Computed values

With PET-OMAD-S (machine-learned potential), we obtain for cubic AsF6Na in Fm-3m a volume of 17 Å³ per atom.

Calculations on orthorhombic ordered Ga0.75Al0.25P in Amm2 (+2% biaxial strain in the (001) plane) with DFT (PBE) yield a volume of 21 Å³ per atom.

With DFT (PBEsol), we obtain for hexagonal Sn3Zn in P63/mmc a volume of 24 Å³ per atom.

With optB88-vdW, we obtain for trigonal S2V in P-3m1 a volume of 17 Å³ per atom.

With PET-OMAD-S (machine-learned potential), we obtain for rhombohedral N4TaV2Zr in R-3m a volume of 10 Å³ per atom.

Calculations on trigonal Hf2S3Se3Ta in P3m1 (-3.6% biaxial strain in the (0001) plane) with PBE+D3(BJ) yield a volume of 21 Å³ per atom.

Calculations on tetragonal ordered Ba0.5Ca0.5TiO3 in P4mm (-3% biaxial strain in the (001) plane) with MACE-MPA-0 (machine-learned potential) yield a volume of 14 Å³ per atom.

Calculations on La2TaNbO8 in C2 with r2SCAN meta-GGA yield a volume of 14 Å³ per atom.

With DFT (PBEsol), we obtain for monoclinic CdHfO7Si2 in C2 a volume of 12 Å³ per atom.

Calculations on Si-XII with DFT (PBE) yield a volume of 18 Å³ per atom. When Si (Fd-3m) is measured, the volume is 20.02 Å³/atom (diffraction).

Calculations on In2SiF6 in Fm-3m with r2SCAN meta-GGA yield a volume of 17 Å³ per atom.

Calculations on tetragonal La2O2Te in I4/mmm with DFT (PBEsol) yield a volume of 22 Å³ per atom. Measurements on it find a volume of 22.13 Å³/atom (diffraction).

Calculations on monoclinic Al3As3In2N8 in Pm with DFT (PBE) yield a volume of 13 Å³ per atom.

With MACE-MPA-0 (machine-learned potential), we obtain for Ti3Nb3C4 in P-3m1 (at 5 GPa) a volume of 13 Å³ per atom.

With PET-MAD-S 1.6 (machine-learned potential), we obtain for monoclinic BiGe2SbTe5 in Cm (+0.8% biaxial strain in the (001) plane) a volume of 33 Å³ per atom.

Calculations on zincblende Si0.5Ge0.5 (-0.75% biaxial strain in the (001) plane) with WC yield a volume of 21 Å³ per atom.